Relaxed structures from a DFT study of Ir on Hf's site in HfSiO4 (I41/amd)

They can include metastable forms and reference structures, such as a clean host or a free molecule. Learned potentials proposed many of the starting structures, and made any amorphous part.

A periodic cell (Hf15IrO64Si16, charge -1), relaxed in DD-RSH-CAM:
96
Lattice="6.5812 -6.5812 5.9708 6.5812 6.5812 5.9708 -6.5812 -6.5812 5.9708" pbc="T T T"
O -1.208 -1.649 2.657
O 1.208 -1.649 2.657
Si 0 -1.649 3.723
Hf 3.3 1.642 3.737
O 3.311 -2.851 4.149
O 3.311 -0.447 4.149
O 0 -2.851 4.801
O 0 -0.448 4.801
Hf 0 -4.926 5.242
Si 3.348 -1.649 5.238
O -4.493 -4.94 5.638
O 4.493 -4.94 5.638
O 4.493 1.642 5.638
O -2.087 -4.934 5.652
O 2.087 -4.934 5.652
O 2.087 1.636 5.652
O 2.1 -1.649 6.287
O 4.519 -1.649 6.332
Si -3.298 -4.937 6.72
Si 3.298 -4.937 6.72
Hf 0 -1.649 6.702
Si 3.298 1.638 6.719
Hf 6.581 4.932 6.707
O 0 -3.721 7.12
O 0 -6.125 7.152
O 6.582 -6.126 7.152
O 6.582 -3.702 7.158
Ir 6.582 -1.649 7.197
O 6.582 0.404 7.158
O 6.582 2.828 7.152
O -3.298 -6.142 7.794
O 3.298 -6.142 7.794
O -3.301 -3.735 7.795
O 3.301 -3.735 7.795
O 3.301 0.437 7.795
O 3.298 2.844 7.794
Hf -3.278 -8.23 8.214
Hf 3.279 -8.23 8.213
Si 0 -4.914 8.216
Si 6.581 -4.918 8.219
Hf 3.271 -1.649 8.184
Si 6.581 1.62 8.219
O -1.207 -8.231 8.591
O 1.208 -8.231 8.592
O -1.199 -1.649 8.619
O 1.199 -1.649 8.619
O 5.337 -1.65 8.755
O 7.826 -1.65 8.755
O -1.22 -4.871 9.263
O 1.22 -4.871 9.263
O 5.379 -4.927 9.304
O 7.784 -4.927 9.304
O 5.379 1.629 9.304
O 7.784 1.629 9.304
Si 0 -8.23 9.701
Hf 3.282 -4.939 9.707
Si 0 -1.649 9.712
Hf 3.283 1.641 9.706
Hf 9.88 1.641 9.708
Si 6.581 -1.649 9.808
O 3.27 -9.433 10.12
O 3.27 -7.028 10.12
O 3.28 -2.855 10.123
O 9.883 -2.855 10.123
O 3.28 -0.443 10.123
O 9.883 -0.443 10.123
O 0 -9.552 10.566
O 0 -6.909 10.565
O 0 -2.854 10.786
O 6.581 -2.865 10.838
O 0 -0.444 10.786
O 6.581 -0.433 10.837
Hf 0 -11.453 11.189
Si 3.233 -8.23 11.209
Hf 0 -5.008 11.189
Hf 6.582 -4.953 11.213
Si 3.283 -1.649 11.194
Si 9.879 -1.649 11.194
O 2.088 -4.939 11.609
O 4.495 -4.945 11.623
O 2.062 -8.23 12.303
O 4.481 -8.23 12.258
O 2.086 -1.649 12.276
O 4.492 -1.649 12.263
O 8.67 -1.649 12.262
O 11.077 -1.649 12.275
Si 3.283 -4.943 12.69
Hf 6.582 -1.649 12.744
O 6.581 -6.158 13.091
O 6.581 -3.754 13.122
O 3.28 -6.144 13.766
O 3.283 -3.738 13.765
Hf 3.311 -8.23 14.156
Si 6.581 -4.965 14.187
O 5.361 -5.008 15.234
O 7.802 -5.008 15.234

A periodic cell (Hf15IrO64Si16, charge -2, net moment 1 μB), relaxed in DD-RSH-CAM with forces of up to 0.17 eV/Å left:
96
Lattice="6.5812 -6.5812 5.9708 6.5812 6.5812 5.9708 -6.5812 -6.5812 5.9708" pbc="T T T"
O -1.213 -1.617 2.683
O 1.213 -1.617 2.683
Si 0 -1.623 3.745
Hf 3.3 1.657 3.741
O 3.311 -2.847 4.133
O 3.316 -0.438 4.158
O 0 -2.829 4.816
O 0 -0.417 4.81
Hf 0.001 -4.924 5.237
Si 3.312 -1.655 5.231
O -4.495 -4.925 5.641
O 4.496 -4.924 5.642
O 4.487 1.668 5.64
O -2.091 -4.922 5.656
O 2.091 -4.922 5.656
O 2.086 1.644 5.656
Ir 6.582 -1.799 6.312
O 4.488 -1.71 6.325
O 2.086 -1.638 6.28
Si -3.299 -4.925 6.724
Si 3.3 -4.925 6.725
Hf 0.001 -1.631 6.731
Si 3.296 1.646 6.724
Hf 6.581 4.969 6.723
O 0 -6.112 7.137
O 6.582 -3.766 7.106
O 0 -3.715 7.139
O 6.581 0.595 7.099
O 6.582 -6.145 7.173
O 6.582 2.96 7.192
O -3.305 -6.135 7.792
O 3.306 -6.136 7.793
O -3.288 -3.737 7.811
O 3.289 -3.736 7.811
O 3.319 0.444 7.795
O 3.287 2.855 7.792
Hf -3.288 -8.216 8.209
Hf 3.288 -8.216 8.206
Si 0 -4.917 8.22
Si 6.581 -4.908 8.218
Hf 3.363 -1.646 8.218
Si 6.582 1.706 8.218
O -1.21 -8.159 8.566
O 1.211 -8.159 8.566
O -1.205 -1.634 8.622
O 1.206 -1.634 8.623
O 5.251 -1.641 8.873
O 7.912 -1.641 8.873
O -1.214 -4.918 9.277
O 1.214 -4.918 9.277
O 5.377 -4.914 9.304
O 7.786 -4.914 9.304
O 5.379 1.687 9.311
O 7.784 1.686 9.311
Si 0 -8.22 9.635
Hf 3.281 -4.925 9.71
Si 0 -1.643 9.699
Si 6.581 -1.631 9.72
Hf 3.286 1.639 9.704
Hf 9.877 1.639 9.705
O 3.271 -9.428 10.104
O 3.266 -7.019 10.128
O 3.224 -2.861 10.152
O 9.94 -2.861 10.151
O 3.234 -0.418 10.153
O 9.93 -0.417 10.152
O 0.001 -9.631 10.372
O 0 -6.975 10.665
O 0 -2.843 10.784
O 6.581 -2.836 10.835
O 0 -0.44 10.79
O 6.581 -0.419 10.823
Hf 0 -11.508 11.193
Si 3.27 -8.236 11.203
Hf 0 -4.948 11.246
Hf 6.582 -4.912 11.209
Si 3.269 -1.639 11.197
Si 9.894 -1.64 11.196
O 2.095 -4.913 11.61
O 4.496 -4.937 11.626
O 2.094 -8.291 12.296
O 4.496 -8.22 12.251
O 2.081 -1.633 12.294
O 4.481 -1.641 12.258
O 8.682 -1.641 12.257
O 11.082 -1.633 12.293
Si 3.286 -4.936 12.694
Hf 6.582 -1.623 12.668
O 6.581 -6.131 13.078
O 6.582 -3.723 13.143
O 3.263 -6.137 13.766
O 3.295 -3.726 13.763
Hf 3.218 -8.227 14.191
Si 6.582 -4.954 14.187
O 5.353 -5.039 15.223
O 7.81 -5.039 15.223

A periodic cell (Hf15IrO64Si16, charge -3), relaxed in DD-RSH-CAM with forces of up to 0.16 eV/Å left:
96
Lattice="6.5812 -6.5812 5.9708 6.5812 6.5812 5.9708 -6.5812 -6.5812 5.9708" pbc="T T T"
O -1.219 -1.598 2.706
O 1.219 -1.598 2.706
Hf 3.297 1.658 3.748
Si 0 -1.598 3.761
O 3.299 -2.852 4.128
O 3.304 -0.436 4.168
O 0 -2.8 4.837
O 0.001 -0.388 4.83
Hf 0 -4.891 5.244
Si 3.306 -1.662 5.227
O -4.501 -4.906 5.65
O 4.502 -4.906 5.649
O 4.49 1.689 5.638
O -2.093 -4.916 5.669
O 2.094 -4.916 5.668
O 2.099 1.64 5.657
Ir 6.582 -1.923 6.088
O 4.512 -1.764 6.274
O 2.099 -1.621 6.298
Si -3.303 -4.917 6.731
Si 3.304 -4.917 6.731
Si 3.306 1.64 6.726
Hf 6.582 4.985 6.742
Hf 0 -1.538 6.768
O 0.001 -6.077 7.137
O 6.582 -3.762 7.073
O 6.582 0.622 7.111
O 6.582 -6.142 7.216
O 0.001 -3.679 7.154
O 6.581 2.992 7.218
O -3.313 -6.128 7.797
O 3.313 -6.127 7.797
O -3.287 -3.728 7.818
O 3.288 -3.729 7.818
O 3.391 0.424 7.774
O 3.268 2.844 7.799
Hf -3.267 -8.214 8.225
Hf 3.268 -8.214 8.227
Si 0 -4.887 8.229
Si 6.582 -4.884 8.224
Hf 3.381 -1.643 8.22
Si 6.582 1.729 8.228
O -1.215 -8.123 8.619
O 1.215 -8.126 8.62
O -1.207 -1.612 8.644
O 1.208 -1.611 8.644
O 5.271 -1.648 8.842
O 7.892 -1.649 8.843
O -1.218 -4.903 9.279
O 1.219 -4.902 9.279
O 5.373 -4.873 9.302
O 7.79 -4.873 9.303
O 5.38 1.706 9.322
O 7.783 1.706 9.323
O -0.005 -10.031 9.648
Si 0 -8.377 9.734
Hf 3.285 -4.923 9.721
Si 0 -1.612 9.725
Si 6.582 -1.615 9.725
Hf 3.277 1.619 9.703
Hf 9.886 1.619 9.701
O 3.284 -9.434 10.099
O 3.277 -7.016 10.138
O 3.243 -2.858 10.158
O 9.921 -2.858 10.159
O 3.282 -0.428 10.167
O 9.88 -0.428 10.167
O 0 -6.961 10.671
O 0 -2.827 10.794
O 6.582 -2.809 10.845
O 0 -0.426 10.843
O 6.582 -0.397 10.822
Hf 0.001 -11.453 11.183
Si 3.277 -8.244 11.197
Si 3.283 -1.644 11.213
Si 9.88 -1.644 11.213
Hf 0.001 -4.972 11.258
Hf 6.581 -4.885 11.27
O 2.092 -4.891 11.609
O 4.483 -4.942 11.629
O 2.07 -8.346 12.245
O 4.483 -8.201 12.269
O 2.093 -1.633 12.304
O 4.489 -1.638 12.283
O 8.674 -1.639 12.283
O 11.07 -1.633 12.305
Si 3.276 -4.942 12.698
Hf 6.581 -1.595 12.719
O 6.583 -6.041 13.113
O 6.581 -3.693 13.105
O 3.189 -6.157 13.745
O 3.315 -3.737 13.769
Hf 3.202 -8.224 14.189
Si 6.58 -4.801 14.32
O 5.275 -5.274 15.193
O 7.887 -5.269 15.194

A periodic cell (Hf15IrO64Si16, charge -4, net moment 1 μB), relaxed in DD-RSH-CAM with forces of up to 0.18 eV/Å left:
96
Lattice="6.5812 -6.5812 5.9708 6.5812 6.5812 5.9708 -6.5812 -6.5812 5.9708" pbc="T T T"
O -1.231 -1.654 2.722
O 1.231 -1.654 2.721
Hf 3.309 1.68 3.73
Si 0 -1.66 3.758
O 3.304 -0.428 4.133
O 3.319 -2.85 4.167
O 0 -2.864 4.841
O 0 -0.454 4.822
Si 3.306 -1.623 5.226
Hf 0.001 -4.962 5.319
O -4.492 -4.974 5.624
O 4.493 -4.974 5.624
O -2.105 -4.923 5.677
O 2.105 -4.924 5.677
O 2.097 1.629 5.673
O 4.508 1.607 5.652
Ir 6.582 -1.356 6.089
O 2.089 -1.661 6.288
O 4.497 -1.535 6.287
Si -3.321 -4.925 6.727
Si 3.321 -4.925 6.728
Si 3.311 1.628 6.732
Hf 6.581 4.914 6.715
Hf 0.001 -1.743 6.77
O 0 -6.171 7.126
O 6.582 -3.883 7.077
O 0 -3.823 7.15
O 6.582 -6.266 7.231
O 6.582 0.599 7.196
O 6.582 2.978 7.305
O -3.294 -6.129 7.799
O 3.294 -6.129 7.8
O -3.407 -3.706 7.769
O 3.408 -3.706 7.769
O 3.325 0.439 7.816
O 3.315 2.842 7.796
Hf -3.264 -8.228 8.222
Hf 3.265 -8.228 8.22
Si 6.581 -4.985 8.21
Hf 3.389 -1.641 8.216
Si 6.582 1.732 8.298
Si 0 -5.084 8.363
O -1.223 -8.295 8.597
O 1.224 -8.294 8.597
O -1.21 -1.685 8.643
O 1.211 -1.685 8.644
O 5.275 -1.649 8.848
O 7.888 -1.65 8.848
O -1.335 -4.63 9.188
O 1.335 -4.63 9.19
O 5.383 -4.955 9.313
O 7.781 -4.955 9.313
O 5.367 1.67 9.364
O 7.796 1.67 9.364
O 0 -6.432 9.617
Hf 3.273 -4.901 9.699
Si 0 -1.712 9.732
Si 6.581 -1.656 9.738
Hf 3.28 1.633 9.721
Hf 9.883 1.633 9.723
Si 0 -8.131 9.764
O 3.263 -9.431 10.138
O 3.278 -7.01 10.104
O 3.28 -2.861 10.169
O 9.884 -2.861 10.169
O 3.26 -0.429 10.157
O 9.904 -0.429 10.157
O 0 -9.71 10.355
O 0 -2.884 10.848
O 6.581 -2.876 10.838
O 0 -0.474 10.786
O 6.581 -0.453 10.84
Hf 0 -11.475 11.208
Si 3.276 -8.204 11.197
Hf 0 -5.189 11.242
Hf 6.582 -4.962 11.213
Si 3.287 -1.642 11.211
Si 9.876 -1.642 11.211
O 2.075 -4.974 11.622
O 4.485 -4.952 11.643
O 4.493 -8.242 12.259
O 2.086 -8.117 12.258
O 2.1 -1.641 12.303
O 4.493 -1.647 12.277
O 8.67 -1.647 12.277
O 11.064 -1.641 12.303
Si 3.271 -4.954 12.703
Hf 6.582 -1.683 12.731
O 6.581 -6.197 13.086
O 6.581 -3.796 13.122
O 3.256 -6.142 13.786
O 3.267 -3.739 13.767
Hf 3.193 -8.223 14.189
Si 6.582 -5.012 14.189
O 5.333 -5.086 15.196
O 7.83 -5.086 15.196

A periodic cell (Hf15IrO64Si16, charge -5), relaxed in DD-RSH-CAM with forces of up to 0.20 eV/Å left:
96
Lattice="6.5812 -6.5812 5.9708 6.5812 6.5812 5.9708 -6.5812 -6.5812 5.9708" pbc="T T T"
O -1.231 -1.667 2.74
O 1.232 -1.667 2.74
Hf 3.316 1.676 3.724
Si 0 -1.635 3.775
O 3.305 -0.433 4.132
O 3.339 -2.851 4.164
O 0 -0.42 4.835
O 0 -2.812 4.885
Si 3.322 -1.627 5.222
Hf 0 -4.9 5.373
O -4.507 -4.955 5.62
O 4.508 -4.955 5.62
O -2.12 -4.921 5.702
O 2.121 -4.922 5.702
O 2.116 1.638 5.678
O 4.526 1.563 5.659
Ir 6.581 -1.44 5.998
O 2.114 -1.637 6.297
O 4.526 -1.57 6.269
Si -3.342 -4.917 6.736
Si 3.342 -4.917 6.736
Si 3.328 1.616 6.736
Hf 6.582 4.892 6.707
Hf 0 -1.657 6.794
O 6.582 -3.903 7.036
O 0 -6.141 7.125
O 0.001 -3.777 7.168
O 6.582 -6.282 7.265
O 6.581 2.942 7.291
O 6.582 0.525 7.431
O -3.344 -6.131 7.791
O 3.344 -6.131 7.791
O -3.444 -3.692 7.762
O 3.444 -3.692 7.762
O 3.392 0.429 7.815
O 3.319 2.837 7.793
Hf -3.264 -8.226 8.216
Hf 3.265 -8.226 8.217
Si 6.582 -4.979 8.213
Hf 3.391 -1.641 8.218
Si 0 -5.094 8.405
Si 6.582 1.773 8.374
O -1.241 -8.257 8.552
O 1.242 -8.256 8.552
O -1.21 -1.632 8.641
O 1.211 -1.632 8.641
O 5.271 -1.667 8.852
O 7.893 -1.667 8.852
O -1.391 -4.645 9.108
O 1.39 -4.646 9.11
O 5.382 -4.93 9.313
O 7.781 -4.93 9.314
O 5.364 1.762 9.43
O 7.799 1.762 9.43
O -0.001 -6.448 9.631
Si 0 -8.253 9.721
Hf 3.266 -4.905 9.696
Si 0 -1.646 9.734
Si 6.581 -1.634 9.733
Hf 3.276 1.626 9.729
Hf 9.886 1.626 9.729
O 0.001 -10 9.793
O 3.243 -9.432 10.134
O 3.278 -7.014 10.102
O 3.257 -2.862 10.168
O 9.906 -2.862 10.168
O 3.273 -0.433 10.163
O 9.891 -0.434 10.163
O 0 -2.794 10.842
O 6.581 -2.842 10.843
O 0 -0.412 10.807
O 6.581 -0.417 10.823
Hf 0.001 -11.493 11.177
Si 3.26 -8.208 11.193
Si 3.28 -1.647 11.209
Si 9.884 -1.647 11.21
Hf 6.581 -4.933 11.265
Hf 0.001 -5.491 11.431
O 2.056 -5.018 11.63
O 4.467 -4.943 11.649
O 2.055 -8.151 12.239
O 4.468 -8.218 12.267
O 2.099 -1.64 12.308
O 4.486 -1.642 12.264
O 8.677 -1.643 12.264
O 11.065 -1.64 12.308
Si 3.254 -4.965 12.707
Hf 6.581 -1.637 12.714
O 6.582 -6.083 13.108
O 6.582 -3.73 13.109
O 3.19 -6.153 13.786
O 3.263 -3.745 13.764
Hf 3.191 -8.223 14.188
Si 6.582 -4.838 14.305
O 5.267 -5.249 15.167
O 7.896 -5.249 15.166

A periodic cell (Hf15IrO64Si16, charge +3, net moment 2 μB), relaxed in DD-RSH-CAM with forces of up to 0.16 eV/Å left:
96
Lattice="6.5812 -6.5812 5.9708 6.5812 6.5812 5.9708 -6.5812 -6.5812 5.9708" pbc="T T T"
O -1.202 -1.646 2.661
O 1.208 -1.645 2.662
Si 0.002 -1.659 3.735
Hf 3.299 1.646 3.737
O 3.366 -2.858 4.173
O 3.409 -0.446 4.172
O 0.001 -2.861 4.807
O 0.001 -0.465 4.828
Hf -0.002 -4.942 5.213
Si 3.409 -1.653 5.227
O -2.097 -4.934 5.63
O 2.093 -4.937 5.629
O 2.092 1.632 5.638
O 4.508 1.658 5.643
O -4.521 -4.928 5.653
O 4.516 -4.927 5.655
O 2.221 -1.647 6.319
O 4.695 -1.646 6.362
Si -3.299 -4.932 6.719
Si 3.293 -4.934 6.719
Hf 0 -1.652 6.682
Si 3.296 1.64 6.718
Hf 6.584 4.936 6.753
Ir 6.583 -1.782 6.914
O 6.579 0.278 7.014
O -0.009 -6.146 7.146
O 6.58 -6.096 7.12
O 0.002 -3.717 7.107
O 6.58 -3.684 7.107
O 6.58 2.753 7.135
O -3.287 -6.136 7.804
O 3.285 -6.137 7.805
O -3.325 -3.712 7.784
O 3.313 -3.716 7.789
O 3.295 0.423 7.788
O 3.301 2.841 7.804
Hf -3.29 -8.233 8.203
Hf 3.298 -8.234 8.2
Si -0.013 -4.913 8.19
Si 6.58 -4.947 8.24
Si 6.58 1.508 8.175
Hf 3.211 -1.643 8.251
O -1.2 -8.299 8.621
O 1.21 -8.3 8.613
O 5.451 -1.659 8.552
O 7.713 -1.657 8.553
O -1.19 -1.642 8.61
O 1.19 -1.644 8.61
O -1.212 -4.856 9.271
O 1.191 -4.898 9.277
O 5.371 -4.925 9.282
O 7.789 -4.925 9.283
O 5.379 1.544 9.253
O 7.781 1.545 9.252
Si 0.01 -8.225 9.639
Hf 3.282 -4.94 9.711
Si 6.581 -1.661 9.748
Si 0 -1.616 9.695
Hf 3.301 1.644 9.697
Hf 9.859 1.645 9.697
O 3.216 -9.44 10.143
O 3.185 -7.028 10.142
O 3.307 -2.838 10.11
O 9.853 -2.836 10.11
O 3.292 -0.452 10.114
O 9.872 -0.451 10.113
O 0.074 -6.791 10.454
O 6.581 -2.872 10.764
O 0.003 -2.79 10.797
O 6.581 -0.458 10.773
O 0 -0.42 10.773
O -0.006 -9.14 10.99
Hf -0.002 -11.585 11.156
Si 3.175 -8.235 11.198
Hf 6.581 -4.958 11.217
Hf -0.005 -4.788 11.184
Si 3.288 -1.647 11.209
Si 9.876 -1.645 11.208
O 2.073 -4.914 11.612
O 4.489 -4.949 11.609
O 1.887 -8.233 12.333
O 4.362 -8.229 12.291
O 2.074 -1.646 12.274
O 4.496 -1.646 12.276
O 8.667 -1.644 12.274
O 11.091 -1.646 12.273
Si 3.283 -4.938 12.688
Hf 6.582 -1.659 12.681
O 6.581 -6.159 13.122
O 6.581 -3.744 13.082
O 3.283 -6.157 13.757
O 3.281 -3.739 13.776
Hf 3.371 -8.224 14.221
Si 6.58 -4.931 14.173
O 5.39 -4.894 15.274
O 7.769 -4.892 15.274

A periodic cell (Hf15IrO64Si16, charge +1, net moment 2 μB), relaxed in DD-RSH-CAM with forces of up to 0.16 eV/Å left:
96
Lattice="6.5812 -6.5812 5.9708 6.5812 6.5812 5.9708 -6.5812 -6.5812 5.9708" pbc="T T T"
O -1.214 -1.652 2.651
O 1.202 -1.652 2.651
Si -0.006 -1.655 3.717
Hf 3.299 1.638 3.74
O 3.352 -2.853 4.17
O 3.362 -0.449 4.166
O -0.006 -2.852 4.801
O -0.006 -0.46 4.808
Hf -0.005 -4.93 5.238
Si 3.414 -1.65 5.241
O -4.511 -4.937 5.641
O -2.099 -4.931 5.642
O 2.087 -4.931 5.644
O 4.499 -4.937 5.643
O 2.084 1.63 5.647
O 4.495 1.639 5.638
O 4.66 -1.651 6.34
O 2.186 -1.648 6.308
Si -3.307 -4.934 6.719
Si 3.295 -4.934 6.72
Hf -0.005 -1.652 6.677
Si 3.295 1.635 6.718
Hf 6.574 4.923 6.713
O -0.006 -6.123 7.145
O 6.576 -6.079 7.121
O -0.006 -3.71 7.103
Ir 6.576 -1.695 7.084
O 6.576 0.286 7.141
O 6.576 2.751 7.125
O 6.576 -3.64 7.157
O -3.298 -6.136 7.802
O 3.287 -6.136 7.802
O -3.333 -3.718 7.785
O 3.321 -3.717 7.785
O 3.308 0.421 7.788
O 3.294 2.837 7.802
Hf -3.276 -8.233 8.212
Hf 3.265 -8.233 8.21
Si -0.006 -4.903 8.2
Si 6.575 -4.918 8.228
Hf 3.212 -1.648 8.225
Si 6.575 1.565 8.21
O -1.206 -8.256 8.6
O 1.195 -8.256 8.601
O -1.197 -1.649 8.61
O 1.186 -1.649 8.611
O 5.405 -1.652 8.652
O 7.746 -1.651 8.652
O 5.371 -4.918 9.293
O 7.78 -4.918 9.292
O -1.224 -4.841 9.251
O 1.212 -4.841 9.252
O 5.373 1.587 9.286
O 7.778 1.587 9.285
Si -0.006 -8.21 9.706
Hf 3.271 -4.944 9.706
Si -0.006 -1.643 9.711
Hf 3.28 1.647 9.703
Hf 9.871 1.647 9.707
Si 6.576 -1.654 9.812
O 3.217 -9.434 10.141
O 3.208 -7.03 10.137
O 3.297 -2.843 10.112
O 9.853 -2.844 10.112
O 3.289 -0.453 10.113
O 9.862 -0.452 10.113
O -0.006 -6.882 10.559
O -0.006 -9.455 10.711
O 6.575 -2.873 10.81
O -0.005 -2.838 10.789
O -0.005 -0.438 10.779
O 6.575 -0.439 10.815
Hf -0.007 -4.965 11.142
Hf -0.007 -11.484 11.152
Si 3.156 -8.231 11.212
Hf 6.577 -4.96 11.216
Si 3.282 -1.649 11.203
Si 9.869 -1.649 11.202
O 4.485 -4.951 11.617
O 2.074 -4.942 11.607
O 1.91 -8.232 12.311
O 4.382 -8.229 12.281
O 2.077 -1.65 12.272
O 4.491 -1.649 12.27
O 8.66 -1.648 12.268
O 11.074 -1.65 12.271
Si 3.274 -4.946 12.688
Hf 6.577 -1.654 12.755
O 6.575 -6.17 13.096
O 6.575 -3.762 13.101
O 3.262 -6.16 13.759
O 3.275 -3.745 13.773
Hf 3.358 -8.23 14.2
Si 6.576 -4.962 14.174
O 5.366 -4.977 15.241
O 7.784 -4.977 15.242

A periodic cell (Hf15IrO64Si16, charge +2, net moment 3 μB), relaxed in DD-RSH-CAM with forces of up to 0.20 eV/Å left:
96
Lattice="6.5812 -6.5812 5.9708 6.5812 6.5812 5.9708 -6.5812 -6.5812 5.9708" pbc="T T T"
O 1.191 -1.651 2.647
O -1.204 -1.65 2.656
Si -0.004 -1.65 3.735
Hf 3.282 1.648 3.724
O 3.318 -2.85 4.143
O 3.31 -0.439 4.136
O 0.006 -2.853 4.807
O 0.006 -0.449 4.812
Hf -0.002 -4.936 5.232
Si 3.323 -1.641 5.199
O -4.505 -4.925 5.647
O -2.089 -4.925 5.635
O 2.091 -4.936 5.633
O 4.507 -4.921 5.644
O 2.098 1.643 5.633
O 4.518 1.614 5.645
O 2.158 -1.645 6.308
O 4.591 -1.632 6.276
Ir 6.531 -1.603 6.366
Si -3.292 -4.927 6.715
Si 3.295 -4.931 6.716
Hf 0.025 -1.644 6.699
Si 3.302 1.637 6.715
Hf 6.579 4.95 6.751
O 0.002 -6.138 7.143
O 6.58 -6.055 7.133
O 0.003 -3.716 7.128
O 6.59 -3.592 7.1
O 6.581 2.72 7.118
O 6.59 0.213 7.151
O -3.297 -6.131 7.794
O 3.297 -6.137 7.797
O -3.286 -3.715 7.789
O 3.299 -3.72 7.787
O 3.302 0.425 7.787
O 3.303 2.843 7.795
Hf -3.312 -8.229 8.185
Hf 3.3 -8.23 8.203
Si 0.002 -4.922 8.199
Si 6.581 -4.823 8.2
Hf 3.292 -1.649 8.242
Si 6.58 1.52 8.205
O -1.219 -8.222 8.612
O 1.209 -8.23 8.604
O -1.168 -1.64 8.618
O 1.22 -1.639 8.622
O 5.391 -1.668 8.653
O 7.88 -1.671 8.879
O -1.195 -4.924 9.29
O 1.198 -4.923 9.29
O 5.38 -4.879 9.276
O 7.782 -4.866 9.278
O 5.377 1.574 9.271
O 7.785 1.557 9.272
Si -0.002 -8.221 9.615
Hf 3.299 -4.935 9.701
Si 0.03 -1.628 9.702
Hf 3.29 1.642 9.704
Hf 9.873 1.641 9.699
Si 6.484 -1.656 9.786
O 3.23 -9.43 10.132
O 3.234 -7.024 10.127
O 3.274 -2.85 10.127
O 9.899 -2.842 10.118
O 3.281 -0.446 10.124
O 9.907 -0.448 10.118
O -0.005 -9.377 10.784
O 0.017 -7.037 10.766
O 6.548 -2.859 10.827
O 0.008 -2.824 10.79
O 0.008 -0.441 10.793
O 6.539 -0.444 10.82
Hf 0.004 -11.573 11.193
Si 3.206 -8.225 11.2
Hf 6.58 -4.944 11.206
Hf 0.005 -4.835 11.156
Si 3.275 -1.647 11.205
Si 9.889 -1.644 11.206
O 2.066 -4.962 11.62
O 4.487 -4.949 11.606
O 1.949 -8.223 12.306
O 4.414 -8.227 12.276
O 2.063 -1.645 12.276
O 4.478 -1.648 12.278
O 8.674 -1.643 12.265
O 11.095 -1.647 12.281
Si 3.283 -4.948 12.686
Hf 6.576 -1.649 12.677
O 6.584 -6.152 13.108
O 6.582 -3.733 13.114
O 3.291 -6.16 13.759
O 3.278 -3.743 13.765
Hf 3.402 -8.228 14.192
Si 6.583 -4.941 14.18
O 5.386 -4.928 15.268
O 7.779 -4.928 15.269

A periodic cell (Hf15IrO64Si16, charge +3, net moment 2 μB), relaxed in HSE06 with forces of up to 0.17 eV/Å left:
96
Lattice="6.5812 -6.5812 5.9708 6.5812 6.5812 5.9708 -6.5812 -6.5812 5.9708" pbc="T T T"
O -1.201 -1.653 2.659
O 1.224 -1.645 2.665
Si 0.009 -1.663 3.736
Hf 3.276 1.647 3.735
O 3.357 -2.863 4.172
O 3.402 -0.435 4.176
O 0.003 -2.873 4.812
O 0.002 -0.461 4.83
Hf -0.007 -4.947 5.209
Si 3.4 -1.653 5.23
O 2.075 -4.951 5.632
O -4.532 -4.931 5.643
O -2.093 -4.927 5.635
O 2.076 1.631 5.641
O 4.501 1.641 5.647
O 4.513 -4.918 5.657
O 2.203 -1.65 6.323
O 4.682 -1.645 6.365
Si -3.31 -4.929 6.717
Si 3.283 -4.942 6.722
Hf 0.002 -1.652 6.686
Si 3.284 1.632 6.725
Hf 6.592 4.931 6.753
Ir 6.585 -1.769 6.902
O 6.569 0.286 7.011
O -0.054 -6.166 7.132
O 6.578 -6.11 7.115
O 0.019 -3.719 7.122
O 6.579 -3.692 7.089
O 6.574 2.763 7.142
O 3.291 -6.153 7.806
O -3.289 -6.138 7.806
O -3.351 -3.699 7.779
O 3.279 -3.725 7.807
O 3.285 0.411 7.797
O 3.3 2.84 7.807
Hf -3.278 -8.228 8.215
Hf 3.306 -8.241 8.198
Si -0.082 -4.939 8.173
Si 6.58 -4.946 8.226
Si 6.574 1.513 8.182
Hf 3.216 -1.647 8.255
O 1.231 -8.329 8.586
O -1.191 -8.243 8.645
O 5.439 -1.662 8.557
O -1.196 -1.646 8.612
O 1.198 -1.647 8.612
O 7.725 -1.647 8.556
O 1.171 -4.99 9.262
O 5.366 -4.926 9.28
O 7.787 -4.926 9.283
O -1.253 -4.811 9.268
O 5.368 1.54 9.262
O 7.783 1.544 9.258
Si 0.052 -8.117 9.646
Hf 3.323 -4.952 9.718
Si 6.583 -1.665 9.749
Si 0.001 -1.62 9.701
Hf 3.292 1.643 9.705
Hf 9.856 1.647 9.7
O 3.222 -9.449 10.143
O 3.215 -7.023 10.14
O 3.31 -2.853 10.112
O 9.846 -2.844 10.107
O 3.299 -0.452 10.117
O 9.88 -0.442 10.108
O 0.276 -6.687 10.388
O 6.582 -2.886 10.765
O 0.026 -2.812 10.793
O 6.582 -0.455 10.778
O -0.002 -0.416 10.778
O -0.014 -9.1 10.976
Hf -0.01 -11.565 11.154
Si 3.19 -8.237 11.198
Hf 6.581 -4.965 11.215
Hf -0.032 -4.818 11.202
Si 3.292 -1.654 11.215
Si 9.881 -1.645 11.204
O 4.497 -4.954 11.608
O 2.072 -4.89 11.596
O 1.897 -8.229 12.328
O 4.384 -8.234 12.295
O 4.506 -1.66 12.286
O 11.103 -1.657 12.269
O 2.074 -1.646 12.281
O 8.664 -1.641 12.267
Si 3.276 -4.932 12.685
Hf 6.587 -1.673 12.692
O 6.578 -6.17 13.125
O 6.566 -3.745 13.077
O 3.27 -6.161 13.752
O 3.286 -3.731 13.781
Hf 3.365 -8.224 14.219
Si 6.573 -4.932 14.175
O 5.376 -4.894 15.277
O 7.77 -4.889 15.275
